Task: estimate the revPBE+D3 result for hexagonal Ta₄AlC₃ (P6₃/mmc, No. 194) (remark: without LO-TO splitting).
Answer: highest zone-center phonon frequency 701 cm-1
Experiment gives it a highest zone-centre phonon of 685 cm⁻¹ (α, highest Raman-active mode, E1g, Raman spectroscopy).

Q: What does AM05 give for monoclinic titanium trisulfide (P2₁/m, No. 11) (remark: it relaxed far from the starting structure; without LO-TO splitting)?
A: The highest zone-center phonon frequency is 551 cm-1.
When it is measured, the highest zone-centre phonon is 559 cm⁻¹ (type B, Ag diatomic stretching mode, Raman scattering).

Task: estimate the B3LYP result for zircon-type yttrium phosphate (remark: without LO-TO splitting).
Answer: highest zone-center phonon frequency 1046 cm-1
Experiment gives it a highest zone-centre phonon of 1056 cm⁻¹ (295 K, micro-Raman).

Task: estimate the RPBE result for monoclinic zinc tungstate (remark: it relaxed far from the starting structure; without LO-TO splitting).
Answer: highest zone-center phonon frequency 868 cm-1
Experimentally, ZnWO4 (P2/c) has a highest zone-centre phonon of 906 cm⁻¹ (Raman spectroscopy).

Task: estimate the r2SCAN+D3 result for zincblende zinc sulfide (F-43m, No. 216) (remark: without LO-TO splitting).
Answer: highest zone-center phonon frequency 281 cm-1
In the lab, it shows a highest zone-centre phonon of 277 cm⁻¹ (Raman scattering at room temperature).

Task: estimate the optB86b-vdW result for tetragonal bismuth oxyiodide (P4/nmm, No. 129) (remark: without LO-TO splitting).
Answer: highest zone-center phonon frequency 427 cm-1

Task: estimate the r2SCAN+D4 result for pyrochlore neodymium zirconate (remark: without LO-TO splitting).
Answer: highest zone-center phonon frequency 757 cm-1

Task: estimate the revPBE+D3 result for LiV3O8 (P21/m) (remark: without LO-TO splitting).
Answer: highest zone-center phonon frequency 1036 cm-1

Task: estimate the DFT (LDA) result for covellite copper(II) sulfide (P6₃/mmc, No. 194) (remark: without LO-TO splitting).
Answer: highest zone-center phonon frequency 456 cm-1
In experiments on CuS (P63/mmc), the highest zone-centre phonon is 475 cm⁻¹ (film, Raman spectroscopy).

Task: estimate the PBE0 result for anosovite-type tantalum(V) nitride (remark: without LO-TO splitting).
Answer: highest zone-center phonon frequency 913 cm-1
Experiment gives Ta3N5 (orthorhombic Ta3N5, Cmcm) a highest zone-centre phonon of 910 cm⁻¹ (film, 300 K, Raman spectroscopy).

Task: estimate the PBE0 result for Aurivillius-phase strontium bismuth niobate (Cmc2₁, No. 36) (remark: without LO-TO splitting).
Answer: highest zone-center phonon frequency 906 cm-1

Task: estimate the PBE+D3 result for orthorhombic KV₄O₁₀ (Cmcm, No. 63) (remark: without LO-TO splitting).
Answer: highest zone-center phonon frequency 1047 cm-1

Q: What does LAK give for zincblende manganese sulfide (remark: without LO-TO splitting)?
A: The highest zone-center phonon frequency is 278 cm-1.
In the lab, MnS (rock salt, Fm-3m) shows a highest zone-centre phonon of 185 cm⁻¹ (infrared reflectance).

Task: estimate the B3LYP result for bromargyrite (silver bromide) (remark: without LO-TO splitting).
Answer: highest zone-center phonon frequency 53 cm-1
Measurements on it find a highest zone-centre phonon of 85 cm⁻¹ (25 K, far-infrared reflection).

Task: estimate the rev-vdW-DF2 result for Cu2CoSnS4 (I-42m) (remark: without LO-TO splitting).
Answer: highest zone-center phonon frequency 321 cm-1

Task: estimate the r2SCANh result for cadmium telluride (remark: without LO-TO splitting).
Answer: highest zone-center phonon frequency 137 cm-1
As measured, CdTe (F-43m) has a highest zone-centre phonon of 141 cm⁻¹ (Raman scattering).

Task: estimate the HSE06+D3 result for Ti3GeC2 (P63/mmc) (remark: without LO-TO splitting).
Answer: highest zone-center phonon frequency 731 cm-1
Experiment gives Ti3GeC2 (P63/mmc) a highest zone-centre phonon of 664 cm⁻¹ (highest Raman-active mode, A1g, Raman spectroscopy).

Task: estimate the r2SCANh result for rock-salt KBr (Fm-3m) (remark: without LO-TO splitting).
Answer: highest zone-center phonon frequency 116 cm-1
Measurements on KBr (Fm-3m) find a highest zone-centre phonon of 115 cm⁻¹ (film, far-infrared transmission).

Q: What does revPBE+D3 give for spinel zinc gallate (remark: without LO-TO splitting)?
A: The highest zone-center phonon frequency is 681 cm-1.
Experimentally, it has a highest zone-centre phonon of 706 cm⁻¹ (powder, Raman).

Task: estimate the PBE+D3 result for cubic cesium tin(IV) iodide (Fm-3m, No. 225) (remark: without LO-TO splitting).
Answer: highest zone-center phonon frequency 155 cm-1

Q: What does LAK give for layered perovskite strontium orthotitanate (remark: without LO-TO splitting)?
A: The highest zone-center phonon frequency is 559 cm-1.
As measured, it has a highest zone-centre phonon of 578 cm⁻¹ (powder, Raman).

Q: What does optB88-vdW give for beta-silicon carbide (remark: without LO-TO splitting)?
A: The highest zone-center phonon frequency is 774 cm-1.
When it is measured, the highest zone-centre phonon is 797.5 cm⁻¹ (3C (zinc blende), 292 K, FTIR reflectance).

Task: estimate the hybrid DFT (HSE06) result for rock-salt SrS (Fm-3m) (remark: without LO-TO splitting).
Answer: highest zone-center phonon frequency 181 cm-1
Experimentally, it has a zone-centre TO phonon of 194 cm⁻¹ (NaCl type).

Q: What does B3LYP give for zinc selenide (remark: without LO-TO splitting)?
A: The highest zone-center phonon frequency is 190 cm-1.
In the lab, ZnSe (F-43m) shows a highest zone-centre phonon of 207 cm⁻¹ (zincblende, Raman scattering).